According to r2SCANh, ordered CdS₀.₇₅Se₀.₂₅ (space group P3m1) has a calculated min. direct gap of 1.701 eV.
At the PBE level, Ag₂Mg₂CS (space group P4mm) (keeping the Na₂Mg₂CS lattice) shows a calculated min. direct gap of 0.483 eV.
According to GLLB-SC, strontium aluminum tantalate (space group P4/mmm) (ε = +1% along [100], all other strain components zero) has a calculated min. direct gap of 3.422 eV.
According to HSE06@PBE, ordered Al₀.₅Ga₀.₅P₀.₆₂₅As₀.₃₇₅ (space group Cm) has a calculated min. direct gap of 2.058 eV.
According to PBE, ScLuAl₂O₆ (space group R3) has a calculated min. direct gap of 4.747 eV.
According to HSE06, orthorhombic barium metatitanate (+0.5% isotropic strain within the (001) plane) has a calculated min. direct gap of 4.433 eV. Experiment gives unstrained BaTiO3 (tetragonal, P4mm) a smallest direct gap of 3.05 eV (single crystal, 298 K, from k^2 extrapolation, optical absorption edge).
According to HSE06@PBE, CsKSiF₆ (space group F-43m) has a calculated min. direct gap of 9.431 eV.
At the PBE0 level, AlB₃N₄ (space group P-6m2) shows a calculated min. direct gap of 5.690 eV.
At the PBE level, Sc₂InN₃ (space group P-3m1) shows a calculated min. direct gap of 2.104 eV.
According to HSE06@PBE, ZnSiN2 (space group P3m1) (+2% biaxial strain in the (11-20) plane) has a calculated min. direct gap of 1.804 eV.
According to GW (G0W0@PBE), CsTlGe₂Cl₆ (space group P4/mmm) has a calculated min. direct gap of 1.113 eV.
According to GW (G0W0@PBEsol), bismuth(V) fluoride (space group I4/m) has a calculated min. direct gap of 4.919 eV.
According to LAK, ordered SnHf₀.₅Zr₀.₅O₃ (space group Fm-3m) has a calculated min. direct gap of 2.331 eV.
At the GW (G0W0@PBE) level, Ga₂AlBN₄ (space group P3m1) shows a calculated min. direct gap of 3.709 eV.
According to r2SCAN, 10H-carborundum (space group P3m1) (uniaxial [1-100] strain of +3.6%) has a calculated min. direct gap of 3.413 eV. In experiments on unstrained SiC (cubic, F-43m), the smallest direct gap is 6.0 eV (300 K).
According to r2SCAN, alpha-B (space group R-3m) (+1.5% uniaxial strain along [1-100], other dimensions held) has a calculated min. direct gap of 2.195 eV. In experiments on B (amorphous), the smallest direct gap is 1.38 eV (film, from spectral dependence of imaginary permittivity, optical constants).
According to HSE06@PBE, ordered In₀.₂Al₀.₈P₀.₅Sb₀.₅ (space group Cm) has a calculated min. direct gap of 1.105 eV.
At the PBE0@PBE level, PbSiC₂ (space group R3m) (-1% isotropic strain within the (0001) plane) shows a calculated min. direct gap of 2.057 eV.
According to HSE06@PBE, ordered MgS₀.₅Se₀.₅ (space group Pmn2₁) has a calculated min. direct gap of 3.584 eV.
At the PBE0@PBE level, ordered Ge₁.₅Si₁.₅N₄ (space group P31c) (+2% isotropic strain within the (0001) plane) shows a calculated min. direct gap of 5.429 eV.
At the HSE06@PBE level, spinel dimagnesium silicate shows a calculated min. direct gap of 6.957 eV. In the lab, Mg2SiO4 (Pnma) shows an optical gap of 8.4 eV (optical absorption and reflectivity).
According to PBE0@PBE, WMoO6 (space group Pm) (+2% biaxial strain in the (001) plane) has a calculated min. direct gap of 4.884 eV.
At the PBE+D3(BJ) level, Na₆AsPS₄Se₄ (space group P1) (+1% isotropic strain within the (001) plane) shows a calculated min. direct gap of 1.040 eV.
According to PBE0, ordered Cs₀.₅K₀.₅PbI₃ (space group P4/mmm) has a calculated min. direct gap of 2.581 eV.
According to PBEsol0, Ge4SSe3 (space group Pm) (+1% uniaxial strain along [100]) has a calculated min. direct gap of 2.219 eV.
According to HSE06@PBE, ordered Sn₀.₅Si₀.₅C (space group R3m) has a calculated min. direct gap of 3.051 eV.
At the LDA level, NbW₂ReSe₈ (space group Pmm2) (keeping the NbW₂ReS₈ lattice) shows a calculated min. direct gap of 0.846 eV.
According to PBEsol, ordered Sn₀.₅Ge₀.₅TiO₄ (space group Pmmm) (uniaxial [001] strain of +0.8%) has a calculated min. direct gap of 1.373 eV.
At the PBE0@PBE level, WZ indium monophosphide shows a calculated min. direct gap of 2.036 eV. As measured, InP (P63mc) has a band gap of 1.42 eV (nanostructure, 300 K, photoluminescence).
According to PBE0+D3(BJ)-ATM, Sr₃Zr₂TiO₉ (space group Cmmm) (sheared by +1.5% between the [010] and [100] axes) has a calculated min. direct gap of 5.221 eV.
At the PBE0@PBE level, InGa₅P₃As₃ (space group Pm) (uniaxial [001] strain of +3%) shows a calculated min. direct gap of 1.960 eV.
At the r2SCAN+D4 level, AgCuHgI₄ (space group P222) (+2.4% isotropic strain within the (100) plane) shows a calculated min. direct gap of 0.731 eV.